Calculated properties

At the PBEsol level, AlRu9 (P-6m2) (-1.5% equibiaxial strain in (11-20)) shows a DOS near E_F (about ±0.2 eV) of 0.750 states/eV per atom, a ΔE vs. the undeformed cell of 12.62 meV per atom and a mean in-plane stress σ_∥ (positive = tensile) of -10.21 GPa.
At the MACE-MPA-0 (machine-learned potential) level, Pd2CaBaSi2 (P4mm) shows a minimum optical phonon frequency ω_min at the Γ point (imaginary modes negative) of 19.54 cm^-1.
According to HSE06, MoW3O12 (I4mm) (+2% equibiaxial strain in (110)) has a mean atomic volume of 14.3 A^3/atom.
At the MS2 level, Al3S2 (R-3m) shows a formation energy of -0.42 eV atom⁻¹.
According to rev-vdW-DF2, SbNSe (P21/c) (+1% biaxial strain in the (001) plane) (remark: doubtful) has an effective mass of electrons of 0.74 m0.
At the MS1 level, TlAlAu2Ti2 (P-4m2) shows an effective mass of electrons of 0.69 m0.
At the HSE12 level, GaLaO3 (Imma) shows a mean atomic volume of 11.7 A^3/atom. Measurements on GaLaO3 (Pnma) find a volume of 11.78 Å³/atom (diffraction).
At the PBEsol level, antiperovskite SnCa3O (+0.75% equibiaxial strain in (110)) shows a mean atomic volume of 22.1 A^3/atom. When unstrained SnCa3O (Pm-3m) is measured, the volume is 22.59 Å³/atom (diffraction).
According to r2SCAN, GeSi5 (P3m1) (-1.2% strain applied along the [11-20] axis) has an average lateral strain of 0.211 %.
At the PBEsol level, C4H7BrAtNS2 (Cc) (remark: doubtful: the cell isn't fully relaxed) shows an effective mass of electrons of 3.56 m0.
According to r2SCAN, NiWP2 (P63/mmc) has a formation energy of -0.51 eV atom⁻¹.
At the PBEsol level, AlFeLa2O6 (Fm-3m) shows a lattice parameter along the a axis of 7.620 Å, a density ρ of 6.856 g cm⁻³ and a mean nearest-neighbour distance of 2.042 Å.